Calculated properties

We ran GGA-PBE on La₃O₆Y (P3m1) and found that its calculated width of the largest electronic gap close to E_F is 3.916 eV and its calculated occupied-unoccupied gap is 3.916 eV. We ran PBEsol+D3(BJ) on neutral antisite aluminum on the gallium sublattice (Al_Ga) in AlGaMgO₄ (R3m) (calculated in a cell of 28 atoms) and found that its calculated width of the largest electronic gap close to E_F is 2.804 eV and its calculated occupied-unoccupied gap is 2.804 eV. Experiment gives GaAlO3 (alloy, R-3c) a band gap of 6.45 eV (film, XPS energy-loss onset). We ran GGA-PBE on a neutral Al-on-Ga antisite in GaAlO3 (R-3) (40-atom cell) and found that its calculated width of the largest electronic gap close to E_F is 4.216 eV and its calculated occupied-unoccupied gap is 4.216 eV. When an indium dopant on a germanium site (In_Ge) (site 2 of 2) in Ge₅N₈Si (I4̄) (on 1 of 10 sublattice sites) is calculated with HSE, the calculated width of the largest electronic gap close to E_F is 1.960 eV, the calculated occupied-unoccupied gap is 1.134 eV, the total spin magnetic moment of the cell is 1 μ_B and the largest local spin magnetic moment μ_spin is 0.489 μ_B. We ran GGA-PBEsol on a niobium dopant on a titanium site (Nb_Ti) in NiSnTi (I4̄m2) (+0.75% equibiaxial strain parallel to (001), Nb doping level 25%) and found that its calculated width of the largest electronic gap close to E_F is 0.572 eV and its calculated occupied-unoccupied gap is 0.000 eV. We ran HSE on a titanium dopant on an antimony site (Ti_Sb) (site 2 of 2) in Bi₂GeSb₂Te₇ (P3m1) (on 1 of 6 sublattice sites) (remark: doubtful) and found that its calculated width of the largest electronic gap close to E_F is 0.299 eV. We ran PBE0@PBE on neutral antisite bismuth on the antimony sublattice (Bi_Sb) in a sheet of BiSbSe₂Te (calculated in a cell of 20 atoms) and found that its calculated width of the largest electronic gap close to E_F is 2.044 eV and its calculated occupied-unoccupied gap is 2.044 eV. When SnSe2O6 (Pa-3) is calculated with PBE0@PBE, the calculated width of the largest electronic gap close to E_F is 5.422 eV and the calculated occupied-unoccupied gap is 5.422 eV. When Ga₂In₂S₃Se (P3m1) is calculated with PBEsol+D3(BJ), the calculated width of the largest electronic gap close to E_F is 0.680 eV and the calculated occupied-unoccupied gap is 0.680 eV. When undoped Se0.5Te0.5 (alloy, P3121) is measured, the optical gap is 0.75 eV (approximate, nominal composition, optical absorption). We ran r2SCAN+rVV10 on neutral copper at an interstitial site (Cuᵢ) in SeTe (P3₂21) (calculated in a cell of 24 atoms) and found that its calculated width of the largest electronic gap close to E_F is 0.212 eV and its calculated occupied-unoccupied gap is 0.000 eV. When a neutral missing selenium atom (v_Se) in CdPbSSe (R3m) (calculated in a cell of 28 atoms) is calculated with GGA-PBEsol, the calculated width of the largest electronic gap close to E_F is 0.392 eV and the calculated occupied-unoccupied gap is 0.392 eV. We ran revTPSS on a neutral missing selenium atom (v_Se) in Bi₂O₂Se (I4/mmm) (calculated in a cell of 25 atoms) and found that its calculated width of the largest electronic gap close to E_F is 0.532 eV and its calculated occupied-unoccupied gap is 0.000 eV. In the lab, undoped AsSe3Tl3 (R3m) shows a band gap of 1.3 eV. We ran HSE06@PBE on a sulfur dopant on a selenium site (S_Se) in AsSe₃Tl₃ (R3m) (on 1 of 12 sublattice sites) and found that its calculated width of the largest electronic gap close to E_F is 1.314 eV and its calculated occupied-unoccupied gap is 1.314 eV. We ran HSE06@PBE on a neutral Hf-on-Zr antisite (site 3 of 3) in HfZr3O8 (P1) (36-atom cell) and found that its calculated width of the largest electronic gap close to E_F is 5.640 eV and its calculated occupied-unoccupied gap is 5.640 eV. We ran GGA-PBEsol on a nitrogen dopant on an oxygen site (N_O) (site 1 of 5) in GeIn₂O₇Si (Cm) (on 1 of 21 sublattice sites) (remark: doubtful) and found that its calculated width of the largest electronic gap close to E_F is 1.273 eV. When Mo substituting for V in Na3VO4 (I-42m) (1 in 4) is calculated with r2SCANh, the calculated width of the largest electronic gap close to E_F is 3.473 eV, the calculated occupied-unoccupied gap is 1.565 eV, the total spin magnetic moment of the cell is 1 μ_B and the largest local spin magnetic moment μ_spin is 0.376 μ_B.